| formula | symmetry | case | method | remark | result | lab value |
|---|---|---|---|---|---|---|
| AlGa2In3N6 | Pmm2 | - | DFT-r2SCAN | - | lowest optical phonon at the zone centre (negative if imaginary) 78.33 cm⁻¹; mean lattice thermal conductivity at 300 K 63.72 W/(m K); mean lattice thermal conductivity at 300 K with a single isotope of each element 65.98 W/(m K) | - |
| WCu3 | P63/mmc | on the lattice of WIr3 | r2SCAN+SOC | - | density of states within about 0.2 eV of the Fermi level 0.792 states/eV per atom | - |
| Zn2SnSiAsP3 | P1 | - | DFT-r2SCAN | - | electron effective mass 0.40 m_e | - |
| Cd3CaO4 | Pm-3m | - | DFT (LDA) | - | density of states within about 0.2 eV of the Fermi level 0.086 states/eV per atom | - |
| CdAt2 | P-3m1 | - | PET-MAD-S 1.6+D3(BJ) (machine-learned potential) | - | volume 38 Å³/atom | - |
| HfSH2 | R3m | - | DFT-r2SCAN | - | elastic constant C44 68.99 GPa; Poisson's ratio (Hill average) 0.228; longitudinal speed of sound in a polycrystal 5.521 km/s; transverse speed of sound in a polycrystal 3.276 km/s; elastic Debye temperature 487.5 K | - |
| BiAsTe2S | P2/m | - | DFT (LDA) | - | volume 28 Å³/atom | - |
| LN-type TiZnO3 | - | - | SOGGA | - | formation energy -2.4 eV/atom | TiZnO3 (R-3): formation enthalpy -309.1 kcal/mol (298 K) |
| PdV8 | I4/mmm | under an applied pressure of 3 GPa | r2SCAN+SOC | - | volume 13 Å³/atom | - |
| IBr3 | P-1 | - | DFT (LDA) | - | computed smallest direct gap 0.639 eV | - |
| hexagonal diamond Si | P63/mmc | -1% uniaxial strain along [0001] | PET-MAD-S 1.6 (machine-learned potential) | - | lowest optical phonon at the zone centre (negative if imaginary) 116.6 cm⁻¹; mean lattice thermal conductivity at 300 K 131.0 W/(m K); lattice thermal conductivity across the c axis at 300 K 131.2 W/(m K); lattice thermal conductivity along the c axis at 300 K 130.8 W/(m K); mean lattice thermal conductivity at 300 K with a single isotope of each element 140.0 W/(m K) | unstrained Si (Fd-3m): thermal conductivity 145 W/(m K), thermal conductivity 157 W/(m K) (intrinsic, pure); unstrained Si (diamond, Fd-3m): thermal conductivity 148 W/(m K) |
| AuRb2Br | P4/mmm | - | PET-OMat-S (machine-learned potential) | - | lowest optical phonon at the zone centre (negative if imaginary) 36.50 cm⁻¹ | - |
| ZnLiPO4 | I-4 | under uniaxial strain of -1% in the [100] direction | DFT-PBEsol | - | volume 12 Å³/atom | unstrained ZnLiPO4 (Cc): volume 12.02 Å³/atom (diffraction) |
| AlGa2PBi2 | I-4m2 | - | DFT-PBEsol | - | elastic constant C33 78.80 GPa; elastic constant C44 31.05 GPa; Poisson's ratio (Hill average) 0.287; longitudinal speed of sound in a polycrystal 3.713 km/s; transverse speed of sound in a polycrystal 2.028 km/s; elastic Debye temperature 223.1 K | - |
| Hf4N2AsSb | P-6m2 | - | DFT-PBEsol | - | resistivity at 300 K 30 μΩ cm | - |
| C2H3AgClN | P21/m | at 3 GPa | r2SCAN+D3(BJ) | without LO-TO splitting | highest zone-center phonon 3134 cm-1 | - |
| MoTa2W3 | P2/m | - | r2SCAN+SOC | - | formation energy -0.1 eV/atom | - |
| BiNiHf | F-43m | (110) biaxial strain, ε = +3% | DFT-r2SCAN | - | density 12.00 g/cm³; mean distance to the nearest neighbour 2.675 Å; shortest distance from Ni to its first shell of neighbours 2.674 Å; longest distance from Ni to its first shell of neighbours 2.763 Å; strain normal to the (110) plane -2.991 % | - |
| In3P2As | P3m1 | - | PET-OMAD-S (machine-learned potential) | - | volume 26 Å³/atom | - |
| LiSbTe2 | P4mm | - | DFT-PBEsol | - | lowest optical phonon at the zone centre (negative if imaginary) 18.68 cm⁻¹ | - |
| AlCu2Sr | R-3m | - | DFT-PBEsol | - | volume 21 Å³/atom | - |
| Ti3Ge | I4/mmm | - | DFT-r2SCAN | - | computed band gap 0.0 eV | - |
| HfAgGa2 | P4/mmm | - | DFT-PBEsol | - | resistivity at 300 K 14 μΩ cm | - |
| SnInO3 | P-31m | - | rVV10 | - | formation energy -1.5 eV/atom | - |